DFT results

1. rock-salt lead selenide (#225): SevenNet-0 (machine-learned potential) Voigt–Reuss–Hill shear modulus 18.63 GPa, Hill Young's modulus E_H 48.59 GPa, stiffness matrix element C11 97.02 GPa, stiffness matrix element C12 13.48 GPa, stiffness matrix element C44 10.10 GPa, Hill-averaged Poisson ratio 0.304; vs experimental value: shear modulus 25.3 GPa (300 K, from measured sound speeds, ultrasonic pulse-echo), Young's modulus 65.2 GPa (rock salt, ultrasonic sound velocity), C11 123.7 GPa (300 K), C12 19 GPa (300 K), C44 16 GPa (cubic), Poisson's ratio 0.28
2. CoCu2 (Cmcm): EAM (force field) Voigt–Reuss–Hill shear modulus 55.63 GPa, Hill Young's modulus E_H 145.8 GPa, highest phonon frequency at q = 0 for the cell used in the calculation 283.9 cm^-1, Hill-averaged Poisson ratio 0.310, speed of sound (longitudinal, polycrystalline) 4.787 km s⁻¹, isotropic aggregate V_S 2.511 km s⁻¹
3. SrCaAg2AsP (#164), superlattice period 2 + 2: PBEsol Voigt–Reuss–Hill shear modulus 35.84 GPa, Hill Young's modulus E_H 90.19 GPa, stiffness matrix element C11 144.7 GPa, stiffness matrix element C12 61.54 GPa, stiffness matrix element C13 30.40 GPa, stiffness matrix element C33 72.21 GPa
4. BeAl2Te4 (#82): PET-OMat-S+D3(BJ) (machine-learned potential) Voigt–Reuss–Hill shear modulus 26.04 GPa, Hill Young's modulus E_H 64.16 GPa, stiffness matrix element C11 63.57 GPa, stiffness matrix element C12 31.39 GPa, stiffness matrix element C13 27.95 GPa, stiffness matrix element C33 58.17 GPa
5. ordered Zn0.5Cd0.5As2 (#17), superlattice period 2 + 2: PBEsol Voigt–Reuss–Hill shear modulus 24.26 GPa, Hill Young's modulus E_H 62.58 GPa, Hill-averaged Poisson ratio 0.290, speed of sound (longitudinal, polycrystalline) 3.754 km s⁻¹, isotropic aggregate V_S 2.042 km s⁻¹, Debye characteristic temperature from elastic data 239.5 K
6. ZrPdPtGe2 (#119): PET-OMAD-S (machine-learned potential) Voigt–Reuss–Hill shear modulus 21.58 GPa, Hill Young's modulus E_H 61.88 GPa, stiffness matrix element C11 161.2 GPa, stiffness matrix element C12 143.0 GPa, stiffness matrix element C13 147.2 GPa, stiffness matrix element C33 240.1 GPa
7. Y2ZnAl (#123): PET-OMAD-S (machine-learned potential) Voigt–Reuss–Hill shear modulus 34.50 GPa, Hill Young's modulus E_H 86.85 GPa, stiffness matrix element C11 83.77 GPa, stiffness matrix element C12 45.69 GPa, stiffness matrix element C13 49.64 GPa, stiffness matrix element C33 82.64 GPa
8. Sr2CdNBi (#123): PET-MAD-S 1.6 (machine-learned potential) Voigt–Reuss–Hill shear modulus 36.27 GPa, Hill Young's modulus E_H 88.50 GPa, stiffness matrix element C11 99.25 GPa, stiffness matrix element C12 12.81 GPa, stiffness matrix element C13 39.49 GPa, stiffness matrix element C33 95.38 GPa
9. La2SeSF2 (#11), superlattice period 2 + 2: SevenNet-l3i5 (machine-learned potential) Voigt–Reuss–Hill shear modulus 34.99 GPa, Hill Young's modulus E_H 92.97 GPa, Hill-averaged Poisson ratio 0.328, speed of sound (longitudinal, polycrystalline) 4.820 km s⁻¹, isotropic aggregate V_S 2.436 km s⁻¹, Debye characteristic temperature from elastic data 299.4 K
10. FeCo4Pd3 (I4/mmm): EAM (force field) Voigt–Reuss–Hill shear modulus 57.34 GPa, Hill Young's modulus E_H 155.4 GPa, stiffness matrix element C11 227.8 GPa, stiffness matrix element C12 155.8 GPa, stiffness matrix element C13 161.1 GPa, stiffness matrix element C33 203.3 GPa
11. Fe2Co4ZnSi (P4/nmm), 2 + 2 superlattice: PBEsol Voigt–Reuss–Hill shear modulus 101.8 GPa, Hill Young's modulus E_H 265.0 GPa, Hill-averaged Poisson ratio 0.302, speed of sound (longitudinal, polycrystalline) 6.522 km s⁻¹, isotropic aggregate V_S 3.475 km s⁻¹, Debye characteristic temperature from elastic data 522.0 K
12. wurtzite MgO (P63mc): PET-OMat-S+D3(BJ) (machine-learned potential) Voigt–Reuss–Hill shear modulus 42.00 GPa, Hill Young's modulus E_H 112.2 GPa, stiffness matrix element C11 190.1 GPa, stiffness matrix element C12 102.1 GPa, stiffness matrix element C13 96.52 GPa, stiffness matrix element C33 110.6 GPa; vs experimental value: MgO (cubic, Fm-3m): Young's modulus 320 GPa; MgO (periclase, Fm-3m): shear modulus 132 GPa (298 K, polycrystalline average)
13. TiMnCo4Sn2 (#123), superlattice period 1 + 1: PET-OMat-S (machine-learned potential) Voigt–Reuss–Hill shear modulus 76.16 GPa, Hill Young's modulus E_H 196.5 GPa, Hill-averaged Poisson ratio 0.290, speed of sound (longitudinal, polycrystalline) 5.455 km s⁻¹, isotropic aggregate V_S 2.966 km s⁻¹, Debye characteristic temperature from elastic data 410.6 K
14. CrRh3Zn2 (#123): MACE-MPA-0 (machine-learned potential) Voigt–Reuss–Hill shear modulus 58.76 GPa, Hill Young's modulus E_H 157.9 GPa, stiffness matrix element C11 204.9 GPa, stiffness matrix element C12 151.0 GPa, stiffness matrix element C13 152.3 GPa, stiffness matrix element C33 193.2 GPa
15. ordered In0.5Ga0.5As (#156), superlattice period 2 + 2: r2SCAN Voigt–Reuss–Hill shear modulus 34.77 GPa, Hill Young's modulus E_H 88.31 GPa, Hill-averaged Poisson ratio 0.270, calculated Vickers hardness (empirical relation) 5.250 GPa, speed of sound (longitudinal, polycrystalline) 4.513 km s⁻¹, isotropic aggregate V_S 2.533 km s⁻¹
16. IrRhGe2 (#14), superlattice period 2 + 2: PET-MAD-S 1.6 (machine-learned potential) Voigt–Reuss–Hill shear modulus 72.13 GPa, Hill Young's modulus E_H 186.8 GPa, Hill-averaged Poisson ratio 0.295, speed of sound (longitudinal, polycrystalline) 4.589 km s⁻¹, isotropic aggregate V_S 2.474 km s⁻¹, Debye characteristic temperature from elastic data 329.7 K
17. Ba2Sr2Pt2AuZn (#187), superlattice period 2 + 2: PET-OMat-S (machine-learned potential) Voigt–Reuss–Hill shear modulus 9.85 GPa, Hill Young's modulus E_H 26.69 GPa, stiffness matrix element C11 57.77 GPa, stiffness matrix element C12 35.57 GPa, stiffness matrix element C13 11.20 GPa, stiffness matrix element C33 50.16 GPa
18. VCoSi2 (#129): PET-OMat-S (machine-learned potential) Voigt–Reuss–Hill shear modulus 110.8 GPa, Hill Young's modulus E_H 272.6 GPa, stiffness matrix element C11 292.4 GPa, stiffness matrix element C12 167.4 GPa, stiffness matrix element C13 83.39 GPa, stiffness matrix element C33 276.0 GPa
19. Zn2Cd2SeTe3 (#160), superlattice period 2 + 2: Stillinger-Weber (force field) Voigt–Reuss–Hill shear modulus 22.94 GPa, Hill Young's modulus E_H 59.78 GPa, stiffness matrix element C11 83.27 GPa, stiffness matrix element C12 35.10 GPa, stiffness matrix element C13 32.95 GPa, stiffness matrix element C33 87.02 GPa
20. BaSrMgZnN (#25), superlattice period 2 + 2: PET-MAD-S 1.6 (machine-learned potential) Voigt–Reuss–Hill shear modulus 25.31 GPa, Hill Young's modulus E_H 62.74 GPa, Hill-averaged Poisson ratio 0.240, speed of sound (longitudinal, polycrystalline) 4.186 km s⁻¹, isotropic aggregate V_S 2.450 km s⁻¹, Debye characteristic temperature from elastic data 273.4 K
21. CuInSeS (#25), superlattice period 1 + 1: LDA Voigt–Reuss–Hill shear modulus 25.81 GPa, Hill Young's modulus E_H 69.47 GPa, highest phonon frequency at q = 0 for the cell used in the calculation 294.0 cm^-1, Hill-averaged Poisson ratio 0.346, speed of sound (longitudinal, polycrystalline) 4.471 km s⁻¹, isotropic aggregate V_S 2.170 km s⁻¹
22. Ca2Eu2As2O (#139), superlattice period 1 + 1: SevenNet-0 (machine-learned potential) Voigt–Reuss–Hill shear modulus 22.73 GPa, Hill Young's modulus E_H 59.53 GPa, stiffness matrix element C11 104.8 GPa, stiffness matrix element C12 33.76 GPa, stiffness matrix element C13 28.12 GPa, stiffness matrix element C33 83.09 GPa
23. WNi3 (#123): MACE-MPA-0 (machine-learned potential) Voigt–Reuss–Hill shear modulus 77.04 GPa, Hill Young's modulus E_H 207.2 GPa, stiffness matrix element C11 338.5 GPa, stiffness matrix element C12 154.7 GPa, stiffness matrix element C13 192.9 GPa, stiffness matrix element C33 254.2 GPa
24. ordered HgSe0.5S0.5 (#115), superlattice period 1 + 1: PBEsol Voigt–Reuss–Hill shear modulus 14.43 GPa, Hill Young's modulus E_H 39.82 GPa, Hill-averaged Poisson ratio 0.380, speed of sound (longitudinal, polycrystalline) 3.093 km s⁻¹, isotropic aggregate V_S 1.359 km s⁻¹, Debye characteristic temperature from elastic data 151.8 K